First-principles data

At the LDA level, the (11-20) surface of rhombohedral YAlO3 (yttrium orthoaluminate) (space group R-3c, #167) (10.5 Å thick layer) shows an IP of 6.76 eV. When AlN (P63mc) is measured, the ionisation energy is 9.5 eV (air-exposed epitaxial film, unchanged after sputter and anneal, synchrotron ARUPS). According to MS2, the 3C-aluminum nitride(110) surface (7.7 Å thick layer) has an IP of 5.50 eV. At the r2SCAN level, the orthorhombic SnGeSi(100) surface (space group Imm2, #44) (hydrogen-terminated film, 6.2 Å thick) shows an IP of 4.76 eV. At the PBE+D2 level, the (010) surface of CdV2O6 (space group C2/m) (5.4 Å film) shows an IP of 7.51 eV. According to r2SCAN, the trigonal GaAlP2(11-20) surface (space group P3m1, #156) (7.7 Å thick layer) has an IP of 5.94 eV. At the HSE06 level, a free-standing 2D crystal of PdPtBr2Cl2 shows an IP of 7.13 eV. According to PBEsol, the (11-20) surface of InGaSb2 (space group P3m1) (8.9 Å film) has an IP of 4.78 eV. According to PBE+D3(BJ), the hexagonal Mg2Cl3Br(11-20) surface (space group P-6m2, #187) (10.8 Å thick layer) has an IP of 6.60 eV. According to PBE, a free-standing 2D crystal of orthorhombic WMoO6 (space group Pmn21, #31) (number of layers: 1) (remark: doubtful) has an IP of 7.90 eV. At the r2SCAN level, the (100) surface of HfO2 (space group P42/nmc) (7.2 Å film) shows an IP of 6.22 eV. As measured, WS2 (R3m) has an ionisation energy of 5.74 eV (film, 1 layer). According to PBE+D3(BJ), a free-standing 2D crystal of 3R-tungsten disulphide (space group R3m, #160) (thickness of 2 layers) (remark: doubtful) has an IP of 5.21 eV. In experiments on the (10-10) surface of ZnO (P63mc), the ionisation energy is 7.82 eV ((10-10) face). At the HSE06@PBE level, the (10-10) surface of ZnO (zinc(II) oxide) (5.6 Å thick layer) shows an IP of 7.36 eV. At the r2SCAN+rVV10 level, a sheet of Sb4Se3Te3 (space group Cm) (1 layer) (remark: doubtful) shows an IP of 5.07 eV. At the PBEsol level, the orthorhombic Ga5P2As2Sb(100) surface (space group Imm2, #44) (8.0 Å thick layer) shows an IP of 4.68 eV. According to LDA, the trigonal SiGe(11-20) surface (space group P3m1, #156) (hydrogen-terminated film, 7.9 Å thick) has an IP of 4.67 eV. According to HSE06@PBE, the (100) surface of tetragonal ZrO2 (zirconium oxide) (space group P42/nmc, #137) (8.9 Å thick layer) has an IP of 6.23 eV. According to PBE0@PBE, the monoclinic GeSiN2O(100) surface (space group P21, #4) (9.7 Å thick layer) has an IP of 8.11 eV. At the LDA level, a free-standing 2D crystal of monoclinic Mo2Te3S (space group Cm, #8) (thickness of 2 layers) (remark: doubtful) shows an IP of 5.45 eV. According to PBEsol+D3(BJ), a sheet of Sb2GaP2As (space group Cm) (1 layer) (remark: doubtful) has an IP of 4.04 eV. According to PBE, the rocksalt scandium mononitride(001) surface (11.2 Å thick layer) has an IP of 3.55 eV. According to r2SCAN+D3(BJ), a sheet of InGaS2 (space group R3m) (2 layers) (remark: doubtful) has an IP of 6.62 eV. At the PBE+D3(BJ) level, a free-standing 2D crystal of monoclinic In2SeS (space group Cm, #8) (number of layers: 1) (remark: doubtful) shows an IP of 6.13 eV. Measurements on the (110) surface of AlSb (F-43m) find an ionisation energy of 5.22 eV ((110) face). At the LAK level, the (110) surface of AlSb (space group F-43m) (8.7 Å film) shows an IP of 5.08 eV. At the SCAN level, a free-standing 2D crystal of Ge2Sb4Se3Te5 (remark: doubtful) shows an IP of 5.84 eV. At the HSE06@PBE level, a sheet of MoSeTe (space group R3m) (1 layer) (remark: doubtful) shows an IP of 4.88 eV. According to LDA, the (001) surface of karrooite (MgTi2O5) (space group Cmcm) (14.8 Å film) has an IP of 6.36 eV. When GaSe (phase not stated) is measured, the ionisation energy is 5.4 eV. According to LDA, a free-standing 2D crystal of β-gallium(II) selenide (space group P63/mmc, #194) (thickness of 2 layers) has an IP of 5.48 eV. At the PBE level, a free-standing 2D crystal of In4Br3Cl (remark: doubtful) shows an IP of 4.87 eV. According to PBEsol, the antifluorite magnesium stannide(111) surface (15.6 Å thick layer) has an IP of 3.38 eV. According to LDA, a free-standing 2D crystal of rhombohedral BiSbSe3 (space group R3m, #160) (thickness of 2 layers) has an IP of 5.51 eV. According to PBEsol+D3(BJ), the chalcopyrite cadmium tin arsenide(110) surface (8.6 Å thick layer) has an IP of 4.97 eV. At the PBEsol level, the (100) surface of orthorhombic HfZrO4 (HZO) (space group Cmmm, #65) (6.8 Å thick layer) shows an IP of 7.40 eV.